orthorhombic NiNa2O2 in No. 71 by GGA-PBEsol (remark: without LO-TO splitting) -> highest zone-center phonon frequency 596 cm-1
CsCl-type NiSi by MACE-MPA-0 (machine-learned potential) (remark: without LO-TO splitting) -> highest zone-center phonon frequency 254 cm-1; vs measured: NiSi (Pnma): highest zone-centre phonon = 398 cm⁻¹ (film, Raman scattering at room temperature)
orthorhombic Pb2Mg2SeTe3 in No. 42 by PET-OMAD-S (machine-learned potential) (remark: without LO-TO splitting) -> highest zone-center phonon frequency 258 cm-1
cubic Al2NiNb in No. 225 by MACE-MPA-0 (machine-learned potential) (remark: without LO-TO splitting) -> highest zone-center phonon frequency 311 cm-1
rhombohedral BiLiO3 in No. 167 by GGA-PBEsol (remark: without LO-TO splitting) -> highest zone-center phonon frequency 620 cm-1
orthorhombic BN in No. 42, +1.5% biaxial strain in the (010) plane, other dimensions held by DFT-LDA (remark: without LO-TO splitting) -> highest zone-center phonon frequency 1313 cm-1; vs measured: unstrained BN (hexagonal, AA' stacking, P63/mmc): highest zone-centre phonon = 1366 cm⁻¹ (Raman spectroscopy)
orthorhombic HfSiO4 in No. 65, +2.4% biaxial strain in the (001) plane by AM05 (remark: without LO-TO splitting) -> highest zone-center phonon frequency 802 cm-1; vs measured: unstrained HfSiO4 (I41/amd): highest zone-centre phonon = 1022 cm⁻¹ (powder, Raman spectroscopy)
orthorhombic Mg2GeZnO4 in No. 38 by MACE-MPA-0 (machine-learned potential) (remark: without LO-TO splitting) -> highest zone-center phonon frequency 536 cm-1
PbO, sheet by GGA-PBEsol (remark: without LO-TO splitting) -> highest zone-center phonon frequency 480 cm-1
orthorhombic TiZrMg2O6 in No. 38 by SevenNet-l3i5 (machine-learned potential) (remark: without LO-TO splitting) -> highest zone-center phonon frequency 861 cm-1
NbTe2, sheet by GGA-PBEsol (remark: without LO-TO splitting) -> highest zone-center phonon frequency 255 cm-1
Sr2SnTiO6 in Pmm2 by GGA-PBE (remark: without LO-TO splitting) -> highest zone-center phonon frequency 730 cm-1
tetragonal Ru2NbTa in No. 123 by PET-OMat-S (machine-learned potential) (remark: without LO-TO splitting) -> highest zone-center phonon frequency 195 cm-1
orthorhombic InAl3Sb2As2 in No. 25 by PBE+D3 (remark: without LO-TO splitting) -> highest zone-center phonon frequency 348 cm-1
2H graphite (C), +1% biaxial strain in the (0001) plane, other dimensions held by rev-vdW-DF2 (remark: without LO-TO splitting) -> highest zone-center phonon frequency 1509 cm-1; vs measured: unstrained C (hexagonal graphite, P63/mmc): highest zone-centre phonon = 1588 cm⁻¹ (298 K, E1u mode, infrared-active, infrared reflectance)
monoclinic Ti2SiGe in No. 12, +2.4% biaxial strain in the (001) plane by RPBE (remark: without LO-TO splitting) -> highest zone-center phonon frequency 360 cm-1
NbMo3Si3Ge in Pm by PET-OMat-S (machine-learned potential) (remark: without LO-TO splitting) -> highest zone-center phonon frequency 417 cm-1
trigonal Si2CGe in No. 156, -3.6% uniaxial strain along [0001], other dimensions held by PET-OMat-S (machine-learned potential) (remark: without LO-TO splitting) -> highest zone-center phonon frequency 762 cm-1
orthorhombic Ta3CS2 in No. 38 by MACE-MPA-0 (machine-learned potential) (remark: doubtful: it relaxed to a cell whose proportions differ from the given one's by over 8%; without LO-TO splitting) -> highest zone-center phonon frequency 444 cm-1
delafossite AlAuO2 in No. 166 by GGA-PBE (remark: without LO-TO splitting) -> highest zone-center phonon frequency 674 cm-1
C11b MoSi2, at 3 GPa by GGA-PBEsol (remark: without LO-TO splitting) -> highest zone-center phonon frequency 445 cm-1; vs measured: MoSi2 (I4/mmm) at ambient pressure: highest zone-centre phonon = 440 cm⁻¹ (Raman scattering)
wurtzite AlN in No. 186 by MEAM (force field) (remark: without LO-TO splitting) -> highest zone-center phonon frequency 803 cm-1; vs measured: AlN (F-43m): highest zone-centre phonon = 646 cm⁻¹ (film, infrared spectroscopic ellipsometry)
YSc2N3 in P-3m1 by PET-OMAD-S (machine-learned potential) (remark: without LO-TO splitting) -> highest zone-center phonon frequency 633 cm-1
beta-HgS in No. 216, on the lattice of CdS by LAK (remark: without LO-TO splitting) -> highest zone-center phonon frequency 150 cm-1; vs measured: HgS (F-43m): highest zone-centre phonon = 177 cm⁻¹ (film, optical spectra)
RuSi in P213, on the lattice of CoSi by SevenNet-l3i5 (machine-learned potential) (remark: without LO-TO splitting) -> highest zone-center phonon frequency 464 cm-1
HgZnAl6 in P4/mmm by PET-OMat-S (machine-learned potential) (remark: without LO-TO splitting) -> highest zone-center phonon frequency 265 cm-1
rock-salt YN by GGA-PBE (remark: without LO-TO splitting) -> highest zone-center phonon frequency 168 cm-1
trigonal MoHfN2 in No. 164 by PET-OMAD-S (machine-learned potential) (remark: without LO-TO splitting) -> highest zone-center phonon frequency 536 cm-1
trigonal ZnHgS2 in No. 156 by Stillinger-Weber (force field) (remark: without LO-TO splitting) -> highest zone-center phonon frequency 449 cm-1
tetragonal AlGa2YN4 in No. 111 by PET-OMat-S (machine-learned potential) (remark: without LO-TO splitting) -> highest zone-center phonon frequency 677 cm-1
tetragonal ZrGeO4 in No. 123 by r²SCAN (remark: without LO-TO splitting) -> highest zone-center phonon frequency 708 cm-1; vs measured: ZrGeO4 (I41/a): highest zone-centre phonon = 802 cm⁻¹ (powder, Raman spectroscopy)
GeSb2Te4, sheet by GGA-PBEsol (remark: without LO-TO splitting) -> highest zone-center phonon frequency 176 cm-1